{"compound": "Ag6 La1 Ti1", "space_group": "P6₃/mmc", "method": "r2SCAN meta-GGA", "magnetic moment [μB per atom]": 0.34}
{"compound": "pyrite-type NiS₂", "space_group": "Pa3̄", "method": "r2SCAN meta-GGA", "density [g/cm³]": 4.42, "energy above competing phases [meV/atom]": -52, "cohesive energy [eV/atom]": 3.95, "expt.": "density 4.45 g/cm³ (vaesite, pyrite type, X-ray density from cell)"}
{"compound": "Mo1 Ni1 O6 Ti1", "space_group": "Pbcn", "method": "r2SCAN meta-GGA", "volume [Å³ per atom]": 10.4}
{"compound": "Mg1 Ni5 Sc1", "space_group": "R3m", "method": "r2SCAN meta-GGA", "remark": "the magnetic order is undecided", "magnetic moment [μB per atom]": 0.12}
{"compound": "N3 Sc2 Ti1", "space_group": "I4/mmm", "method": "r2SCAN meta-GGA", "volume [Å³ per atom]": 10.7}
{"compound": "Ti5Ge3", "space_group": "P63/mcm", "method": "r2SCAN meta-GGA", "volume [Å³ per atom]": 16.0, "expt.": "volume 16.06 Å³/atom (diffraction)"}
{"compound": "Mo4 N5 Y1", "space_group": "C2/m", "method": "r2SCAN meta-GGA", "volume [Å³ per atom]": 10.9}
{"compound": "Au5 P1 Pt4", "space_group": "P3̄m1", "method": "r2SCAN meta-GGA", "formation energy [eV per atom]": -0.02}
{"compound": "Ag2CuPO4", "space_group": "P21/c", "method": "r2SCAN+rVV10", "formation energy [eV per atom]": -1.32}
{"compound": "Se1 V2", "space_group": "P4/nmm", "system": "(001)-oriented surface", "method": "r2SCAN+rVV10", "work function [eV]": 4.22}
{"compound": "Ba2 Sb2 Zn1", "space_group": "Ibam", "method": "r2SCANh", "calculated least direct gap [eV]": 1.17, "density [g/cm³]": 5.37, "energy above competing phases [meV/atom]": -66}
{"compound": "Co1 Hf1 N3 Y1", "space_group": "Pmmn", "method": "r2SCAN meta-GGA", "formation energy [eV per atom]": -1.36}
{"compound": "Al1 Mn2 W1", "space_group": "Fm3̄m", "method": "r2SCAN+rVV10", "volume [Å³ per atom]": 14.1}
{"compound": "Nb8Ge", "space_group": "Fmmm", "method": "r2SCAN meta-GGA", "volume [Å³ per atom]": 17.7}
{"compound": "La1 Nb1 S6 Sc2", "space_group": "P1̄", "method": "r2SCAN+rVV10", "volume [Å³ per atom]": 21.4}
{"compound": "Ga2 Li1 Sb1 Se2", "space_group": "I4̄m2", "system": "(116)-oriented surface", "method": "r2SCAN+rVV10", "surface energy [J/m²]": 0.49}
{"compound": "RbSmGaH7", "space_group": "P-1", "method": "r2SCAN meta-GGA", "volume [Å³ per atom]": 13.1}
{"compound": "Ba3 Cu3 Ge20", "space_group": "Pm3̄n", "method": "r2SCAN meta-GGA", "volume [Å³ per atom]": 22.9}
{"compound": "Cu2 O4 Ru1 Zn1", "space_group": "C2/m", "method": "r2SCAN meta-GGA", "formation energy [eV per atom]": -1.00}
{"compound": "Sc1 Zn2", "space_group": "P6₃/mmc", "system": "(213̄0)-oriented surface", "method": "r2SCAN meta-GGA", "work function [eV]": 3.88}
{"compound": "C1 K1 N1", "space_group": "P4mm", "method": "r2SCAN meta-GGA", "magnetic moment [μB per atom]": 0.00}
{"compound": "Mg4VO5", "space_group": "R-3m", "method": "LDA+U", "twist of the spin spiral, by the generalised Bloch theorem [° per nm]": 403}
{"compound": "Fe4 Mn4 Ti3 Zr1", "space_group": "P4̄m2", "system": "(102)-oriented surface", "method": "r2SCAN meta-GGA", "surface energy [J/m²]": 2.30}
{"compound": "Cu1 Si1 W1", "space_group": "C2/m", "method": "r2SCAN meta-GGA", "volume [Å³ per atom]": 13.2}